Calculated properties

r²SCAN gives the (001) surface plane of B-ditantalum pentoxide (13.4 Å slab) a computed smallest direct gap of 3.319 eV. When bulk Ta2O5 (Amm2) is measured, the band gap is 4.0 eV (powder, diffuse reflectance).

r²SCAN gives tetragonal GaNi2Zr2Sb (space group I-42d) a computed smallest direct gap of 0.715 eV.

HSE06 predicts that the (11-20) surface plane of hexagonal TlY2RbS4 (space group P-6m2) (8.0 Å slab) has a computed smallest direct gap of 3.279 eV.

MS-PBEl predicts that cubic Rb3Bi (space group Fm-3m) has a computed smallest direct gap of 0.548 eV.

HSE06+D3 gives a freestanding sheet of orthorhombic Sc2S2BrI (space group Pmm2) (number of layers: 2) a computed smallest direct gap of 2.814 eV and a hole conductivity effective mass (directional harmonic mean) of 0.360 mₑ.

HSEsol predicts that monoclinic ZnCdMg2S4 (space group Cm) has a computed smallest direct gap of 3.135 eV.

HSE12s predicts that RbNa2SbO4 (space group I-42m) has a computed smallest direct gap of 4.847 eV.

HSE06+D3 predicts that a freestanding sheet of monoclinic Sb3AsSe6 (space group P21/m) (number of layers: 2) has a computed smallest direct gap of 0.902 eV.